DFT results

Calculations on CaBeO2 (I-42d) with r2SCAN yield a total magnetic moment per atom of 0.00 μB/atom.

Calculations on HgCd7Te8 (F-43m, #216) with GW (G0W0@r²SCAN) yield a calculated E_gap of 1.45 eV.

With r2SCAN, we obtain for Mn5Ga2Al (100) (I4/mmm, #139) an E_vac − EF of 4.47 eV.

Calculations on Ce2Ni5Ga5 (Pmmm, #47) with r2SCAN yield a V/N of 15.4 A^3/atom.

With r2SCAN, we obtain for NiPd4 (I4/mmm, #139) a calculated E_gap of 0.00 eV.

With r²SCAN+DMFT at 600 K with a fixed double counting, paramagnetic, we obtain for Fe3InSn2 (P6/mmm, #191) a PM-state E_gap (DMFT) of 0.0 eV, a max. local √⟨m_z²⟩ (DMFT) of 2.20 μ_B and a DMFT local moment m_loc on long timescales of 1.57 μ_B.

With HSE06, we obtain for gamma-CoV2O6 a calculated direct gap Eg^dir of 3.02 eV, a mass density of 4.21 g cm⁻³ and an energy above the lowest-energy combination of other phases of 38 meV atom⁻¹.

With r2SCAN, we obtain for the (20-23) surface of Sc4SbS3 (P63/mmc) an E_surf of 0.94 J m-2.

With r²SCAN+rVV10, we obtain for Hf2ZrN4 (001) (Pnma, #62) an E_vac − E_VBM of 5.37 eV.

Calculations on Ca2InN (Cmcm, #63) with r2SCAN yield a V/N of 22.0 A^3/atom. Measurements on it find a volume of 22.16 Å³/atom (diffraction).

With r²SCAN+rVV10, we obtain for Si-I (no spin) a G-modulus of 68.1 GPa and a Young's modulus of 166 GPa. When Si (Fd-3m) is measured, the shear modulus is 66.5 GPa and the Young's modulus is 160 GPa (298 K).

With r²SCAN+rVV10, we obtain for Ga2SiSe (I-42d, #122) an E_form of -0.30 eV atom⁻¹.

Calculations on In2SbP (I-42d) with HSE06 yield a modulus of elasticity (HSE06) of 74 GPa, a shear modulus (HSE06) of 29 GPa and a B of 55.2 GPa.

Calculations on Gd2Ni8P (Amm2) with r2SCAN yield a V/N of 13.7 A^3/atom.

With r2SCAN, we obtain for FeTa2S6 (Cm) a G-modulus of 22 GPa and a Young's modulus of 55 GPa.

With HSE06, we obtain for SrCu2GeS4 (I-42m) a calculated direct gap Eg^dir of 1.97 eV.

With r2SCAN, we obtain for HfMn (Pm-3m, #221) a V/N of 17.8 A^3/atom.

With r2SCAN, we obtain for Fe6Ga2B (Fm-3m, #225) a largest site-resolved magnetic moment of 2.46 μ_B, a magnetization of 1.61 T, a magnitude of the spin polarisation of the Fermi-level density of states of 60 % and an energetic preference for ferromagnetism over the lowest-lying alternative ordering of 126 meV per magnetic atom.

With r²SCAN+DMFT at 600 K with a fixed double counting, paramagnetic, we obtain for V5P2N (Pbam, #55) a PM-state E_gap (DMFT) of 0.0 eV, a m*/m_DFT from DMFT of 1.22, a γ per formula unit (DMFT) of 10.6 mJ/(mol K²), a max. local √⟨m_z²⟩ (DMFT) of 1.81 μ_B and a maximum single-axis long-lived local moment of the paramagnetic phase from DMFT of 0.11 μ_B.

With r²SCAN+U, we obtain for Ba3FeO5 (Pnma, #62) a bulk modulus B of 66 GPa.

Calculations on MgAl4O7 (C2/c) with diffusion Monte Carlo on cohesion (with LDA's fixed nodes, against r²SCAN) yield a cohesive energy correction ΔE_coh from diffusion quantum Monte Carlo of -0.01 eV atom⁻¹.

With r2SCAN, we obtain for BaZnF4 (Cmc21, #36) a mass density of 5.21 g cm⁻³, an energy above the lowest-energy combination of other phases of 2 meV atom⁻¹ and a cohesive energy of the solid of 4.58 eV atom⁻¹.

With r²SCAN+U, we obtain for Li5Mn3Ti2O10 (P-1, #2) an E_form of -2.50 eV atom⁻¹.

Calculations on Sr2Ca2Sb2O (I4/mmm, #139) with r2SCAN yield a bulk modulus B of 49 GPa.